CdCsP in P4/nmm, #129 was studied in r²SCAN, where its mass per unit volume equals 5.086 g/cm³, its mean nearest-neighbour distance equals 3.013 Å, its lattice parameter a equals 4.560 Å, its length of lattice vector c equals 8.676 Å and its avg. NN distance at the P site (4 neighbors) equals 2.736 Å.
Within HSE03, Sn3Se2Te4 in P-3m1 is found to have a calculated band gap of 0.00 eV.
Within GGA-PBEsol, InAuSSe in I2$_{1}$2$_{1}$2$_{1}$, #24 is found to have a lowest zone-center optical phonon frequency (negative if imaginary) of -30.60 cm-1.
GaW$_{2}$C in P6$_{3}$/mmc, #194 (at p = 4.5 GPa) was studied in r²SCAN, where its relative change in volume ΔV/V$_{0}$ equals -1.982 %.
Within r²SCAN+SOC, Cd$_{2}$Si$_{2}$PSbAs$_{2}$ in C2, #5 is found to have a directionally averaged hole effective mass (harmonic mean) of 0.153 m0 and an alloy formation enthalpy from the C2 parent compounds Cd$_{2}$Si$_{2}$PAs$_{3}$ and Cd$_{2}$Si$_{2}$PSb$_{3}$ of 9.236 meV atom⁻¹.
Within DFT-LDA, Ca$_{3}$PBrI$_{2}$ in Pm, #6 is found to have a calculated direct gap E$_{g}$,dir of 2.085 eV.
Ni$_{5}$Hf in Cmmm, #65 (+3% (100) biaxial strain, out-of-plane dimension fixed) was studied in HISS, where its calculated band gap equals 0.00 eV.
Within r²SCAN, In$_{2}$MgSe$_{4}$ in I$\bar{4}$2m, #121 is found to have a lowest zone-center optical phonon frequency (negative if imaginary) of 65.26 cm-1, an average high-frequency dielectric constant of 5.950 and a long-wavelength refractive index n$_{∞}$ averaged over polarisation directions of 2.439.
Within HSE, InAuPd$_{4}$ in C2/m, #12 (at p = 6 GPa) is found to have a volume per atom of 15.5 A^3/atom.
Within HSE, SrTiP2O8 in C2/m (on the lattice of SrHfP2O8) is found to have a calculated direct gap E$_{g}$,dir of 4.172 eV.
Ca2HfVSb4 in P2/m (on the lattice of Ca2HfZrSb4) was studied in GGA-PBEsol, where its total magnetic moment per atom equals 0.20 μB per atom.
Nb$_{4}$Ti in R$\bar{3}$m, #166 was studied in OFR2, where its volume per atom equals 17.5 A^3/atom.
GaInV$_{10}$ in C2/m, #12 (biaxial ε$_{∥}$ = +2%, (100) plane) was studied in r²SCAN, where its lattice parameter a equals 8.637 Å, its b-axis length equals 6.319 Å, its length of lattice vector c equals 6.689 Å, its mass per unit volume equals 6.736 g/cm³, its mean nearest-neighbour distance equals 2.543 Å and its shortest center-to-vertex distance in the Ga coordination polyhedron equals 2.675 Å.
Within r²SCAN+SOC, Cu$_{5}$Ag in P4/mmm, #123 is found to have a volume per atom of 12.5 A^3/atom.
Bi$_{2}$NbTaO$_{10}$ in Amm2, #38 was studied in HSE, where its θ$_{D}$ from the mean sound velocity equals 241.2 K.
Within r²SCAN+D3(BJ), Si2TeS3 in Cm is found to have a formation energy of -0.61 eV per atom.
LuBiO2S in P3m1 was studied in GGA-PBEsol, where its calculated band gap equals 2.22 eV.
Within GGA-PBEsol, Cd$_{2}$Cs$_{2}$SSe$_{2}$ in C2/m, #12 (+2% (100) biaxial strain, out-of-plane dimension fixed) is found to have a calculated direct gap E$_{g}$,dir of 1.323 eV.
Within PBEsol0, ZnHg$_{2}$Cd$_{2}$S$_{5}$ in I$\bar{4}$m2, #119 (biaxial ε$_{∥}$ = -1.5%, (001) plane) is found to have a calculated band gap of 2.07 eV.
Rh2PtCoAl4 in R-3m was studied in OFR2, where its volume per atom equals 13.1 A^3/atom.
InBN$_{2}$ in I$\bar{4}$2d, #122 was studied in GGA-PBEsol (remark: without LO-TO splitting), where its maximum zone-center phonon frequency (no LO-TO splitting) equals 822 cm-1.
AgBa$_{2}$LiP$_{2}$ in P$\bar{6}$m2, #187 (in the LiBa$_{2}$AgAs$_{2}$ lattice) was studied in HSE, where its calculated direct gap E$_{g}$,dir equals 1.309 eV.
HfSrN$_{2}$ in P4/nmm, #129 (in the BaHfN$_{2}$ lattice) was studied in r²SCAN, where its calculated band gap equals 2.00 eV.
Within PBEsol+D3(BJ), AgNaS in F$\bar{4}$3m, #216 is found to have a formation energy of -0.60 eV per atom.
Within GGA-PBEsol, Sn$_{2}$Zr$_{3}$HfN$_{2}$ in P3m1, #156 is found to have a second-order elastic constant C$_{33}$ of 265.4 GPa, a second-order elastic constant C$_{44}$ of 96.47 GPa, a Hill-averaged Poisson ratio of 0.281, a longitudinal wave speed c$_{L}$ in a polycrystal of 5.393 km s⁻¹, a transverse sound velocity v$_{t}$ of the polycrystalline aggregate of 2.974 km s⁻¹ and a θ$_{D}$ from the mean sound velocity of 385.9 K.
SnPdScMg in F$\bar{4}$3m, #216 was studied in r²SCAN (remark: doubtful), where its average band velocity magnitude at E$_{F}$ equals 6.203 10⁵ m/s.
Within MACE-MPA-0 (machine-learned potential), Nb$_{2}$CaO$_{6}$ in C2/m, #12 (biaxial ε$_{∥}$ = -0.5%, (001) plane) is found to have a volume per atom of 14.3 A^3/atom. In the lab, unstrained Nb2CaO6 (Pbcn) shows a volume of 12.41 Å³/atom (diffraction).
Within SG4, K$_{2}$Cs$_{2}$OAt$_{2}$ in I4/mmm, #139 is found to have a highest zone-center phonon frequency of the computed cell of 260.8 cm-1.
Within AM05, AgSc in Cmcm, #63 is found to have a volume per atom of 19.9 A^3/atom. In experiments on AgSc (Pm-3m), the volume is 19.86 Å³/atom (diffraction).
HfTaMo2 in P4/mmm was studied in PET-OMAD-S (machine-learned potential), where its lowest zone-center optical phonon frequency (negative if imaginary) equals 86.84 cm-1.
InFrS$_{2}$ in C2/c, #15 was studied in r²SCAN+rVV10, where its formation energy equals -1.17 eV per atom.
Within SevenNet-l3i5 (machine-learned potential), VGeW in I4mm, #107 is found to have a lowest zone-center optical phonon frequency (negative if imaginary) of 120.7 cm-1.